First-principles data

We ran HSE12s on CaMgSb [No. 139] and found that its theoretical band gap is 0.00 eV.
When BeAg2SiO4 [No. 82] is calculated with MACE-MPA-0 (machine-learned potential), the volume is 11.5 Å³/atom.
We ran PBEsol on Ag2NiSn [No. 123] and found that its lowest optical phonon at the zone centre (negative if imaginary) is 74.36 cm⁻¹.
We ran HSE06 on BaLaPd6Au4 [No. 71] and found that its formation energy is -0.64 eV/atom.
We ran HSE06 on CsLuScF7 [No. 38] and found that its theoretical band gap is 8.32 eV.
When LiAgIn2Se4 [No. 82] is calculated with HSE06, the theoretical band gap is 1.80 eV.
We ran HSE06 on Al3B2As5 [R3m] (on the lattice of Ga3B2As5) and found that its theoretical band gap is 1.26 eV.
When half-Heusler MgAuSn is calculated with HSE06, the theoretical band gap is 0.00 eV.
We ran r²SCAN+SOC on CaLaZn [No. 8] and found that its theoretical band gap is 0.00 eV.
We ran PET-OMat-S (machine-learned potential) on ordered Cd0.2Zn0.8Se0.4Te0.6 [No. 160] (+2% uniaxial deformation along [1-100]) and found that its volume is 28.7 Å³/atom.
When Ga3AlPBi3 [No. 25] (in the Ga3AlPSb3 lattice) is calculated with LDA, the density of states within about 0.2 eV of the Fermi level is 0.058 states/eV per atom.
We ran HSE06 on LaAuSn [No. 216] and found that its theoretical smallest direct gap is 0.898 eV.
When GaIn2BP4 [No. 6] is calculated with GLLB-SC, the theoretical band gap is 1.04 eV.
When LiFe2SiP [No. 107] is calculated with r²SCAN (remark: without LO-TO splitting), the highest zone-center phonon frequency is 456 cm-1.
We ran PET-OMAD-S (machine-learned potential) on wurtzite CdS [No. 186] (+1% uniaxial deformation along [0001]) and found that its energy relative to the unstrained cell is 0.475 meV/atom and its uniaxial stress, positive in tension is 0.643 GPa.
We ran PET-OMAD-S (machine-learned potential) on ordered AlAs0.5Sb0.5 [No. 115] ((001) biaxial strain, ε = +1.2%) and found that its volume is 26.2 Å³/atom.
We ran PET-OMat-S (machine-learned potential) on D019 MoRh3 [P63/mmc] and found that its lowest optical phonon at the zone centre (negative if imaginary) is 106.7 cm⁻¹.
When Ti2HfC [No. 194] is calculated with HSE06, the density of states within about 0.2 eV of the Fermi level is 0.423 states/eV per atom, the shear modulus (Hill average) is 81.84 GPa, the Young's modulus (Hill average) is 206.5 GPa, the elastic constant C11 is 291.3 GPa, the elastic constant C12 is 110.4 GPa and the elastic constant C13 is 65.25 GPa.
When V3B2 [No. 127] is calculated with HSE06, the theoretical band gap is 0.00 eV. When V3B2 (P4/mbm) is measured, the band gap is 0 eV (metallic, no gap).
When GaAl2N3 [No. 71] is calculated with WC, the theoretical band gap is 2.63 eV. Measurements on GaAl2N3 (alloy, P63mc) find a band gap of 4.87 eV (film, optical transmittance and reflectance).
When La2AgSn3 [Cm] is calculated with r²SCAN+SOC, the volume is 27.6 Å³/atom.
When CsLaSeTe [No. 160] is calculated with r²SCAN (remark: without LO-TO splitting), the highest zone-center phonon frequency is 152 cm-1.
When CoGe2 [No. 64] ((100)-plane biaxial strain: +3%, cell clamped out of plane) is calculated with PET-MAD-S 1.6 (machine-learned potential), the energy relative to the unstrained cell is 21.29 meV/atom and the mean in-plane stress, positive in tension is 7.585 GPa.
When MnFe2In [No. 225] is calculated with r²SCAN, the volume is 15.0 Å³/atom.
We ran HSE06 on Mg2C3 [No. 12] (uniaxial [001] strain of +3.6%, laterally clamped) and found that its theoretical band gap is 2.05 eV.
We ran SevenNet-0 (machine-learned potential) on PbMoF6 [No. 148] and found that its elastic constant C44 is 16.45 GPa, its Poisson's ratio (Hill average) is 0.119, its longitudinal speed of sound in a polycrystal is 2.086 km/s, its transverse speed of sound in a polycrystal is 1.371 km/s and its elastic Debye temperature is 166.7 K.
We ran PBEsol on Ti2CP [No. 194] and found that its elastic constant C33 is 364.7 GPa, its elastic constant C44 is 186.4 GPa, its Poisson's ratio (Hill average) is 0.276, its longitudinal speed of sound in a polycrystal is 8.468 km/s, its transverse speed of sound in a polycrystal is 4.708 km/s and its elastic Debye temperature is 677.5 K.
When Th3As4 [No. 166] is calculated with PBEsol, the bulk modulus is 80 GPa.
We ran PBEsol+D3 on Rb2CaCd2Te4 [No. 12] and found that its hole mass (harmonic mean over directions) is 0.463 m_e.
When InGa3Al2N6 [No. 25] is calculated with r²SCAN (remark: without LO-TO splitting), the highest zone-center phonon frequency is 776 cm-1.
When ordered Cs0.25K0.25Rb0.5LiTe [No. 107] is calculated with r²SCAN, the lattice constant a is 7.010 Å, the lattice constant c is 16.04 Å, the density is 3.712 g/cm³, the mean distance to the nearest neighbour is 3.139 Å, the shortest distance from Cs to its first shell of neighbours is 3.759 Å and the longest distance from Cs to its first shell of neighbours is 3.786 Å.
When YLaInSn [No. 216] (in the CaLaInSn lattice) is calculated with PET-OMat-S (machine-learned potential) (remark: without LO-TO splitting), the highest zone-center phonon frequency is 107 cm-1.